NaSbO3 (Pnma): theory against experiment

### Volume
| source | value | notes |
|---|---|---|
| r2SCAN | 12.57 Å³/atom | calculated |
| lab | 11.21 Å³/atom | diffraction |